Calculated properties

3C-SiC; GFN1-xTB (tight binding); hole mass (harmonic mean over directions) 0.725 m_e; shear modulus (Hill average) 137.3 GPa; Young's modulus (Hill average) 336.7 GPa; elastic constant C11 330.1 GPa; elastic constant C12 141.9 GPa; vs experiment: hole mass = 0.45 m_e (3C), shear modulus = 186 GPa (β), Young's modulus = 450 GPa (polycrystal, CVD, average of commercial grades), C11 = 395 GPa (3C, single crystal), C12 = 142 GPa (zinc blende (3C, beta), quoted earlier experiment)
LaPd$_{2}$Ge$_{2}$ (I4/mmm), under +4.5% shear between [100] and [001]; SevenNet-0 (machine-learned potential); energy relative to the unstrained cell 3.637 meV/atom; shear stress 1.353 GPa
YTaO4 (P21), -1% biaxial strain in the (010) plane; r²SCAN; theoretical band gap 3.5 eV; vs experiment: YTaO4 (phase not stated): optical gap = 5.1 eV (undoped, absorption and luminescence spectra)
MnFeF$_{4}$ (Cmmm); PET-OMat-S (machine-learned potential); bulk modulus 86 GPa
Ba$_{2}$ZrNbO$_{6}$ (P4/mmm), ε_[100] = -2%, uniaxial; MACE-MPA-0 (machine-learned potential); volume 15 Å³/atom
ordered MoS$_{0.5}$Se$_{1.5}$ (P-3m1), under biaxial strain of -0.75% in the (0001) plane; PBE+D3(BJ); volume 19 Å³/atom
ordered Ge$_{1.5}$Si$_{1.5}$N$_{4}$ (P-6), under biaxial strain of -2.25% in the (0001) plane; PBEsol; hole mass (harmonic mean over directions) 1.318 m_e; mean in-plane stress, positive in tension -10.50 GPa
Cd$_{2}$Be$_{2}$ZnTe$_{5}$ (R3m); SevenNet-0 (machine-learned potential); lowest optical phonon at the zone centre (negative if imaginary) 22.08 cm⁻¹
ordered ZnSe$_{0.25}$S$_{0.75}$ (P-43m), P = 10 GPa; PBEsol (remark: without LO-TO splitting); highest zone-center phonon frequency 365 cm-1
Lu$_{2}$AsPO$_{8}$ (I-4m2); PBEsol (remark: doubtful); hole mass (harmonic mean over directions) 3.211 m_e
Ti$_{2}$SiO$_{6}$ (C2), ε_[001] = -2%, uniaxial; rigid-ion Morse (force field); energy relative to the unstrained cell 0.733 meV/atom; uniaxial stress, positive in tension -0.687 GPa
ordered AlAs$_{0.5}$P$_{0.5}$ (P3m1), +3% biaxial (10-10) strain at constant perpendicular cell length; PBE (remark: without LO-TO splitting); highest zone-center phonon frequency 377 cm-1
SrBF$_{4}$I (F-43m); LAK; volume 18 Å³/atom
ordered Ga$_{1.5}$Al$_{1.5}$N$_{2}$As (Pmm2), +2% axial strain along [010] at fixed cross-section; r²SCAN; mean distance to the nearest neighbour 2.042 Å; shortest distance from As to its first shell of neighbours 2.355 Å; longest distance from As to its first shell of neighbours 2.375 Å
Al$_{3}$As$_{2}$Sb (P3m1); PBEsol; elastic constant C13 34.50 GPa; elastic constant C33 126.9 GPa; elastic constant C44 30.39 GPa; Poisson's ratio (Hill average) 0.270; Vickers hardness (empirical estimate) 5.256 GPa; longitudinal speed of sound in a polycrystal 5.321 km/s
HfGe4SiN8 (R3m), -0.8% biaxial strain in the (10-10) plane; PBEsol; energy relative to the unstrained cell 1.884 meV/atom; mean in-plane stress, positive in tension -3.621 GPa